First-principles data

[r2SCAN meta-GGA] tetragonal barium manganese oxide BaMn₃O₄ [I-42m, no. 121]: average volume per atom = 14 Å^3/atom
[r2SCAN meta-GGA] orthorhombic tungsten iron boride W₃FeB₃ [Cmcm, no. 63], no spin: average volume per atom = 10 Å^3/atom
[r²SCAN+U+rVV10] monoclinic manganese scandium oxide MnScO₃ [Cc, no. 9]: average volume per atom = 11 Å^3/atom
[DFT (PBE)] Cs2TiTe3 [Cmcm]: average volume per atom = 44 Å^3/atom
[r²SCAN+rVV10] monoclinic MnPS₃ (manganese thiophosphate) [C2/m, no. 12]: average volume per atom = 20 Å^3/atom
[DFT (PBE)] trigonal rhodium iridium silicide RhIr₂Si₂ [P-3m1, no. 164], no spin: average volume per atom = 14 Å^3/atom
[r²SCAN+U] monoclinic FeO (iron monoxide) [P2/m, no. 10]: average volume per atom = 20 Å^3/atom; vs measured: FeO (R-3m): volume 10.04 Å³/atom (12 K, diffraction)
[DFT (PBE)] ilmenite-type manganese metastannate [R-3, no. 148]: average volume per atom = 12 Å^3/atom; vs measured: volume 12.02 Å³/atom (diffraction)